K2BaMnV2O8 (space group P-3m1, trigonal); DFT-HSE06; maximum local spin moment: 4.571 μ_B
TlFeH6 (space group R-3); PBEsol+SOC (remark: not the ground state); maximum local spin moment: 1.892 μ_B; maximum absolute local orbital moment: 0.111 μ_B
orthorhombic SrCuO2, uniaxial strain ε = +2% along [010]; DFT-HSE06; maximum local spin moment: 0.717 μ_B; ΔE vs. the undeformed cell: 2.128 meV per atom; σ (uniaxial, tension positive): 2.432 GPa
Pb2CoO2Cl2 (space group I4/mmm); DFT-HSE06; maximum local spin moment: 2.709 μ_B
LiFeBr2I2 (space group C2, monoclinic), ε_biax = +0.75% in the (001) plane; rSCAN; maximum local spin moment: 3.716 μ_B
FeTeBr (space group R3m, rhombohedral); DFT (LDA) (remark: not the ground state); maximum local spin moment: 2.358 μ_B
C10H8Br2F2Sb2Ni (space group P-1, triclinic); DFT-HSE06; maximum local spin moment: 1.361 μ_B
MnZn3Te4 (space group R3m), spins up-up-down; DFT-HSE06; maximum local spin moment: 4.425 μ_B
SrCo2O3 (space group Cmmm, orthorhombic); DFT-HSE06 (remark: doubtful); maximum local spin moment: 0.936 μ_B
α-NiMoO4, ε_biax = +0.8% in the (100) plane; v2-sregTM; maximum local spin moment: 1.624 μ_B [measured: unstrained NiMoO4 (C2/m): ordered moment 1.45 μB (for Ni, 1.5 K, neutron powder diffraction)]
Cr4MoN3 (space group P63/mmc, hexagonal); DFT-HSE06; maximum local spin moment: 2.831 μ_B
Li14Mn2O9 (space group P-3, trigonal), ε_biax = +2% in the (0001) plane; DFT-PBEsol; maximum local spin moment: 3.802 μ_B; ΔE vs. the undeformed cell: 3.155 meV per atom; mean in-plane stress (negative in compression): 2.682 GPa